crystal; system; experiment; theory; CBM depth below vacuum [eV]
3C-gallium monophosphide; (110)-oriented surface, d_slab = 9.7 Å; electron affinity = 3.74 eV ((110) face, photoemission ionisation energy less the band gap); PBEsol; 4.5